According to r2SCAN, AuPaSi (I4₁md) has a net magnetic moment μ of 0.00 μB per atom. According to HSE06, HfPtSn (F-43m) has a computed minimum direct band gap of 2.46 eV. According to r2SCAN+rVV10, CrCsS₄Sn (Pm) has a formation energy per atom of -1.02 eV/atom. According to r2SCAN, Mn3Al2 (P4132) has a density of 4.97 g/cm3. According to r2SCAN+U, inverse spinel CuFe₂O₄ (Imma) has a density of 5.35 g/cm3 and an energy relative to the most stable decomposition products of 41 meV/atom. As measured, CuFe2O4 (phase not stated) has a density of 5.42 g/cm³ (X-ray density). According to r2SCAN+rVV10, ThCuTlPo3 (Cmcm) has an atomic volume of 33.5 Å³/atom. At the r2SCAN level, Be₂Co₂Gd (I4/mmm) shows an atomic volume of 13.5 Å³/atom. According to r2SCAN+U+rVV10, Cl₇CsFe₂ (I4/mmm) has a density of 3.42 g/cm3. According to r2SCAN, LiMo6S8 (R-3) has a formation energy per atom of -0.88 eV/atom. At the PBE level, Ca₂PbPd (Fm3̄m) shows an atomic volume of 26.1 Å³/atom. At the r2SCAN+DMFT on the frontier bands at 1200 K, paramagnetic level, O₃SrTc (Pm3̄m) (bands: r2scan, kelvin: 1200) shows a band gap in the paramagnetic state (frontier-band DMFT) of 1.3 eV, a paramagnetic-state persistent on-site moment (one Cartesian component) from dynamical mean-field theory on the frontier bands of 2.8 μB and an instantaneous local moment √⟨m_z²⟩ from DMFT for the frontier bands of 2.87 μB. At the r2SCAN level, Re4Rh3Ge (P-6m2) shows a density of 16.41 g/cm3, an energy relative to the most stable decomposition products of 300 meV/atom, an atomization energy per atom of 6.28 eV/atom and a Fermi-level density of states of 0.71 per eV per atom. At the r2SCAN level, Rb2MgVCl6 (Pmma) shows a net magnetic moment μ of 0.00 μB per atom. According to r2SCAN, Rb2Na3(N3)5 (P-1) has an atomic volume of 16.6 Å³/atom. At the r2SCAN level, NiRh₂Se₄ (C2/m) shows a ratio of Se(p) PDOS to total DOS at E_F of 48 %. At the r2SCAN level, AuY₂ (Pnma) shows a B_0 of 67 GPa. At the PBEsol+DMFT at 600 K, paramagnetic level, Br₆MnNaTi (P312) (double counting: following, kelvin: 600) shows a PM-phase electronic gap within DMFT of 0.7 eV, a max. long-lived local moment m_z (DMFT, PM phase) of 4.8 μB and a largest single-axis instantaneous local moment from dynamical mean-field theory of 4.86 μB. At the r2SCAN+D4 level, Ge₂P₂S₆ (P2₁/c) shows a density of 2.99 g/cm3 and an energy relative to the most stable decomposition products of 27 meV/atom. According to r2SCAN+rVV10, NbVO4 (I-4) has a highest magnetic moment on any atom of 1.47 μB, a magnetization of 0.35 T and a magnetic energy difference ΔE = E_other − E_FM (lowest-energy other order) of 4 meV per magnetic atom. At the r2SCAN level, NiPt (R3̄m) shows a density of 15.74 g/cm3, an energy relative to the most stable decomposition products of 20 meV/atom, an atomization energy per atom of 5.28 eV/atom and a Fermi-level density of states of 0.61 per eV per atom. According to r2SCAN+rVV10, Au₅Cs₃Te₄ (C2/m) has a density of 7.01 g/cm3 and an atomization energy per atom of 3.18 eV/atom. At the DD-r2SCANH with spin-orbit coupling level, AcBa₂BiO₆ (Fm3̄m) shows a DD-r²SCANH direct–fundamental gap difference E_g,dir − E_g of 0.85 eV. According to r2SCAN, Cs₂HfLi₂Te₄ (C222) has a net magnetic moment μ of 0.00 μB per atom. At the r2SCANh level, As₂Cs₂Ni (Cmcm) shows a net magnetic moment μ of 0.00 μB per atom. At the r2SCAN level, CdP₂Si (Pmc2₁) shows an atomic volume of 21.3 Å³/atom. According to r2SCAN+rVV10, MoO₃-II (P2₁/m) has a net magnetic moment μ of 0.00 μB per atom. According to PBE, SrPt2Si2 (P4/nmm) has an atomic volume of 18.6 Å³/atom. At the HSE06 level, orthoferrite SmFeO3 (Pnma) shows a formation energy per atom of -2.73 eV/atom. In experiments on it, the formation enthalpy is -1355 kJ/mol (298.15 K, solid-state electrochemical cells and DSC). At the r2SCAN level, ZrF4 (I41/amd) (no spin) shows a density of 4.58 g/cm3 and an atomization energy per atom of 5.84 eV/atom. As measured, ZrF4 (C2/c) has a cohesive energy of 5.85 eV per atom (heats of formation). As measured, ZrF4 (monoclinic, C2/c) has a density of 4.6 g/cm³ (single crystal). At the r2SCAN+U level, Ba₄FeO₅ (Cmcm) shows an atomic volume of 19.7 Å³/atom. At the r2SCAN level, Fe₆Si₃Ti (R3m) (remark: the magnetic order is undecided) shows a net magnetic moment μ of 0.00 μB per atom. According to r2SCAN, CaLiP (Pnma) has a formation energy per atom of -1.20 eV/atom.